{"compound": "hexagonal VS2", "space_group": "P6_3mc, #186", "method": "DFT (LDA)", "DOS within ~0.2 eV of E_F [states/eV per atom]": 0.726}
{"compound": "CoNiSn8", "space_group": "C222", "method": "DFT (PBE)", "DOS within ~0.2 eV of E_F [states/eV per atom]": 0.435}
{"compound": "orthorhombic Fe2CTe", "space_group": "Pmc2_1, #26", "method": "SCAN", "DOS within ~0.2 eV of E_F [states/eV per atom]": 0.383, "spin polarization P close to the Fermi level [%]": -2.08, "maximum site-projected spin moment [μ_B]": 1.111}
{"compound": "tetragonal SrCo2ZrO6", "space_group": "P4/mmm, #123", "method": "DFT (PBE)", "remark": "doubtful", "DOS within ~0.2 eV of E_F [states/eV per atom]": 0.361}
{"compound": "ferrite (Fe)", "method": "rSCAN", "DOS within ~0.2 eV of E_F [states/eV per atom]": 0.761, "mean Fermi speed [10⁵ m/s]": 4.367, "spin polarization P close to the Fermi level [%]": -68.21, "maximum site-projected spin moment [μ_B]": 2.681, "measured": "ordered moment 2.2 μB (for Fe, neutron scattering)"}
{"compound": "orthorhombic TiSi", "space_group": "Cmmm, #65", "method": "DFT (r2SCAN)", "DOS within ~0.2 eV of E_F [states/eV per atom]": 0.511}
{"compound": "AlVTe4", "system": "isolated sheet, isotropic in-plane strain of +1.6%", "method": "DFT (PBE)", "DOS within ~0.2 eV of E_F [states/eV per atom]": 0.587, "spin polarization P close to the Fermi level [%]": 41.31, "maximum site-projected spin moment [μ_B]": 1.133}
{"compound": "CrWN2", "space_group": "Pmm2", "method": "revPBE", "DOS within ~0.2 eV of E_F [states/eV per atom]": 0.619, "mean Fermi speed [10⁵ m/s]": 3.393}
{"compound": "ZrWMo2N4", "space_group": "P2/m", "system": "+3% uniaxial strain along [010]", "method": "DFT (r2SCAN)", "DOS within ~0.2 eV of E_F [states/eV per atom]": 0.446, "energy difference ΔE with respect to the unstrained lattice [meV/atom]": 11.05, "σ (uniaxial, tension positive) [GPa]": 11.14}
{"compound": "trigonal In2NP", "space_group": "P3m1, #156", "system": "+0.8% strain applied along the [1-100] axis", "method": "DFT (PBEsol)", "DOS within ~0.2 eV of E_F [states/eV per atom]": 0.125, "energy difference ΔE with respect to the unstrained lattice [meV/atom]": 0.300, "σ (uniaxial, tension positive) [GPa]": 0.639}
{"compound": "Co6TaGeSi", "space_group": "P-6", "method": "DFT (PBEsol)", "DOS within ~0.2 eV of E_F [states/eV per atom]": 1.087, "maximum site-projected spin moment [μ_B]": 0.719}
{"compound": "monoclinic Fe3CoMn3", "space_group": "Cm, #8", "system": "-0.5% (100) biaxial strain", "method": "DFT (r2SCAN)", "remark": "doubtful", "DOS within ~0.2 eV of E_F [states/eV per atom]": 1.451, "energy difference ΔE with respect to the unstrained lattice [meV/atom]": 0.719, "avg. in-plane stress (+ = tension) [GPa]": -2.324}
{"compound": "fluorite-type PtGa2", "space_group": "Fm-3m", "method": "vdW-DF-cx", "DOS within ~0.2 eV of E_F [states/eV per atom]": 0.411, "mean Fermi speed [10⁵ m/s]": 10.05}
{"compound": "MnP-type PdSi", "space_group": "Pnma", "system": "-1.5% biaxial strain in the (001) plane", "method": "DFT (PBE)", "DOS within ~0.2 eV of E_F [states/eV per atom]": 0.276, "energy difference ΔE with respect to the unstrained lattice [meV/atom]": 4.663, "avg. in-plane stress (+ = tension) [GPa]": -3.301}
{"compound": "CrAu4", "space_group": "I4/m", "method": "DFT (PBEsol)", "DOS within ~0.2 eV of E_F [states/eV per atom]": 0.502, "spin polarization P close to the Fermi level [%]": 28.49, "maximum site-projected spin moment [μ_B]": 3.537, "measured": "ordered moment 3.2 μB (Au4X structure, for Cr, literature magnetic measurement)"}
{"compound": "trigonal AuBiSeTe", "space_group": "P3m1, #156", "system": "at 2 GPa", "method": "SCAN", "DOS within ~0.2 eV of E_F [states/eV per atom]": 0.205, "mean Fermi speed [10⁵ m/s]": 3.167}
{"compound": "TaFe3", "space_group": "Fm-3m", "method": "DFT (PBE)", "DOS within ~0.2 eV of E_F [states/eV per atom]": 0.490, "mean Fermi speed [10⁵ m/s]": 3.272, "spin polarization P close to the Fermi level [%]": 11.35, "isotropic shear modulus μ (Hill approximation) [GPa]": 83.69, "Young's modulus E in the Hill approximation [GPa]": 222.0, "C11 [GPa]": 290.6}
{"compound": "tetragonal NiAgCu2", "space_group": "P4mm, #99", "method": "DFT (PBE)", "remark": "doubtful", "DOS within ~0.2 eV of E_F [states/eV per atom]": 0.570}
{"compound": "monoclinic CuAl3", "space_group": "C2/m, #12", "system": "lattice parameters set to AgAl3 values", "method": "DFT (PBE)", "DOS within ~0.2 eV of E_F [states/eV per atom]": 0.365}
{"compound": "rock-salt InSb", "space_group": "Fm-3m", "method": "DFT (r2SCAN)", "remark": "doubtful: the k-mesh, or the interpolation on it, may be too coarse", "DOS within ~0.2 eV of E_F [states/eV per atom]": 0.611, "mean Fermi speed [10⁵ m/s]": 9.806}
{"compound": "ilmenite (TiFeO3)", "method": "RPBE", "DOS within ~0.2 eV of E_F [states/eV per atom]": 0.439, "spin polarization P close to the Fermi level [%]": -100, "maximum site-projected spin moment [μ_B]": 3.407, "measured": "ordered moment 4 μB (for Fe, approximate, neutron diffraction)"}
{"compound": "tetragonal TiAlSb2", "space_group": "P-4m2, #115", "method": "WC", "DOS within ~0.2 eV of E_F [states/eV per atom]": 0.887, "mean Fermi speed [10⁵ m/s]": 1.827, "spin polarization P close to the Fermi level [%]": 83.59, "maximum site-projected spin moment [μ_B]": 0.715}
{"compound": "hexagonal Pd3Ni3GeSi2", "space_group": "P-6, #174", "system": "under biaxial strain of -3% in the (0001) plane, other dimensions fixed", "method": "WC", "DOS within ~0.2 eV of E_F [states/eV per atom]": 0.246, "energy difference ΔE with respect to the unstrained lattice [meV/atom]": 33.35, "avg. in-plane stress (+ = tension) [GPa]": -14.95}
{"compound": "orthorhombic AgCuIn2", "space_group": "Pmm2, #25", "system": "at 4 GPa", "method": "LAK", "DOS within ~0.2 eV of E_F [states/eV per atom]": 0.248, "mean Fermi speed [10⁵ m/s]": 9.911}
{"compound": "AuCu3-type ThSn3", "system": "-3% (001) biaxial strain", "method": "rSCAN", "remark": "doubtful", "DOS within ~0.2 eV of E_F [states/eV per atom]": 0.636, "mean Fermi speed [10⁵ m/s]": 6.370, "energy difference ΔE with respect to the unstrained lattice [meV/atom]": 9.986}
{"compound": "rhombohedral Pt3Pb2TeS", "space_group": "R3m, #160", "system": "under biaxial strain of +1.5% in the (0001) plane, other dimensions fixed", "method": "DFT (PBE)", "remark": "doubtful", "DOS within ~0.2 eV of E_F [states/eV per atom]": 0.257}
{"compound": "orthorhombic CdAgCu", "space_group": "Imma, #74", "method": "DFT (r2SCAN)", "DOS within ~0.2 eV of E_F [states/eV per atom]": 0.326}
{"compound": "tetragonal NiCu2", "space_group": "I4/mmm, #139", "method": "DFT (r2SCAN)", "remark": "doubtful", "DOS within ~0.2 eV of E_F [states/eV per atom]": 0.534}
{"compound": "hexagonal TaSnSe4", "space_group": "P-6m2, #187", "method": "rev-vdW-DF2", "DOS within ~0.2 eV of E_F [states/eV per atom]": 0.583}
{"compound": "hexagonal TiMoS4", "space_group": "P-6m2, #187", "method": "DFT (LDA)", "remark": "doubtful", "DOS within ~0.2 eV of E_F [states/eV per atom]": 0.215}
{"compound": "hexagonal MnIn2TiO6", "space_group": "P-6m2, #187", "system": "lattice parameters set to CoIn2TiO6 values", "method": "DFT (PBEsol)", "DOS within ~0.2 eV of E_F [states/eV per atom]": 0.304, "spin polarization P close to the Fermi level [%]": 2.77, "maximum site-projected spin moment [μ_B]": 3.211}
{"compound": "monoclinic Zr3NiSi4", "space_group": "Pm, #6", "method": "DFT (LDA)", "DOS within ~0.2 eV of E_F [states/eV per atom]": 0.504}